When wurtzite gallium nitride (in the unit cell of AlN) is calculated with PBE0, the calculated band gap is 4.6 eV. As measured, unstrained GaN (2H, P63mc) has a band gap of 3.39 eV (300 K).
We ran BLYP on Al2GaN3 [P-3m1] and found that its calculated band gap is 2.4 eV. Experiment gives Al2GaN3 (alloy, P63mc) a band gap of 4.87 eV (film, optical transmittance and reflectance).
We ran BLYP on CuAgBr2 [P4/mmm] and found that its calculated band gap is 0.4 eV.
When WGeTa [I4mm] is calculated with r²SCAN, the calculated band gap is 0.0 eV.
We ran WC on BiIn2 [Fm-3m] and found that its calculated band gap is 0.0 eV.
When CuNi2Si [Fm-3m] (in the unit cell of LiNi2Si) is calculated with WC, the calculated band gap is 0.0 eV.
When Ge5Si [P3m1] (+0.75% biaxial strain in the (11-20) plane) is calculated with r2SCAN+rVV10, the calculated band gap is 0.5 eV.
When rutile-type osmium dioxide (under biaxial strain of +3% in the (001) plane, other dimensions fixed) is calculated with r²SCAN, the calculated band gap is 0.0 eV.
We ran GGA-PBEsol on rock-salt CsCl [Fm-3m] and found that its calculated band gap is 4.9 eV. As measured, CsCl (Pm-3m) has a band gap of 8.3 eV.
When lutetium dicarbide [I4/mmm] (in the unit cell of YC2) is calculated with GGA-PBEsol, the calculated band gap is 0.0 eV. When unstrained LuC2 (I4/mmm) is measured, the band gap is 0 eV (a metal, no gap).
When fluorite calcium fluoride (under biaxial strain of -1.5% in the (001) plane, other dimensions fixed) is calculated with GGA-PBEsol, the calculated band gap is 7.3 eV. When unstrained CaF2 (fluorite, Fm-3m) is measured, the band gap is 12.0 eV.
When ScAl2N3 [P3m1] (on the lattice of GaAl2N3) is calculated with HSE, the calculated band gap is 4.2 eV.
When KTcS4 [I41/a] is calculated with B3LYP, the calculated band gap is 1.5 eV.
When B2NAs [P-4m2] is calculated with GGA-PBEsol, the calculated band gap is 0.0 eV.
When CaMg2C3N6 [C2/m] is calculated with GGA-PBEsol, the calculated band gap is 3.7 eV.
When TaTi2C3 [P-3m1] is calculated with r²SCAN, the calculated band gap is 0.0 eV.
We ran GGA-PBEsol on CdZnSe2 [R3m] (in the unit cell of MgZnSe2) and found that its calculated band gap is 0.7 eV. Measurements on unstrained CdZnSe2 (alloy, F-43m) find a band gap of 2.1 eV (experimental value quoted from Adachi's 2009 compilation).
When Na2PtH4 [I4/mmm] (under biaxial strain of +2% in the (001) plane, other dimensions fixed) is calculated with r²SCAN, the calculated band gap is 2.6 eV.
We ran GGA-PBEsol on Al2BSb3 [I-4m2] (remark: doubtful: the gap is so narrow that the bands may be crossed or inverted) and found that its calculated band gap is 0.1 eV.
We ran GLLB-SC on AlB2N3 [I-4m2] (+1% biaxial strain in the (100) plane) and found that its calculated band gap is 5.3 eV.
We ran HSE06@PBE on GeSiO4 [I-4] and found that its calculated band gap is 6.8 eV.
When LiSbTe2 [R-3m] is calculated with HSE, the calculated band gap is 1.0 eV.
When In2BPAs2 [I-4m2] is calculated with HSE, the calculated band gap is 0.7 eV.
When B11 ZrAg [P4/nmm] (at p = 6 GPa) is calculated with RPBE, the calculated band gap is 0.0 eV.